Computed values

formula, symmetry, case, observed, theory, remark, result
hexagonal La2GaAl2Ge, No. 187, -, -, PBEsol, -, bulk modulus 74 GPa
2H-MoTe2, P63/mmc, -1% biaxial strain in the (0001) plane, unstrained MoTe2 (P63/mmc): volume 24.96 Å³/atom (diffraction), r²SCAN+rVV10, -, atomic volume 25 A^3/atom
NbSnS2Se2, P-3m1, -, -, SG4, -, density of electronic states g(E) within roughly 0.2 eV on either side of the Fermi level 0.373 states/eV per atom
tetragonal PTe, No. 139, -, -, r²SCAN, -, formation energy 0.3 eV per atom
cubic Sc2RuNi, No. 225, -, -, SOGGA11, -, bulk modulus 119 GPa
hexagonal ZnTe (zinc telluride), No. 181, -, -, SOGGA, -, E − EZB 108.9 meV atom⁻¹
calcium metagermanate perovskite, No. 62, [001] axis strained uniaxially by -0.5%, -, r²SCAN, -, "lowest optical phonon frequency at Γ (imaginary shown as negative) 151.0 cm-1; mean electronic dielectric constant ε∞ 4.069; n_avg (long-wavelength limit, mean over directions) 2.017"
monoclinic MgAuGaSe3, No. 8, cell parameters taken from MgAgGaSe3, -, HISS, -, theoretical bandgap 1.1 eV
rhombohedral CsNa2RhCl6, No. 148, at 6 GPa, -, N12-SX, -, theoretical minimum direct band gap 3.933 eV
rhombohedral MoPd2, No. 166, -, -, PET-MAD-S 1.6 (machine-learned potential), -, atomic volume 15 A^3/atom
rhombohedral Y3Sc2Al2N7, No. 166, -, -, PBEsol, without LO-TO splitting, highest optical phonon frequency at Γ 645 cm-1
orthorhombic VClBr3, No. 31, at 4 GPa, -, HSE06+D3(BJ), -, magnetic moment 0.2 Bohr magnetons per atom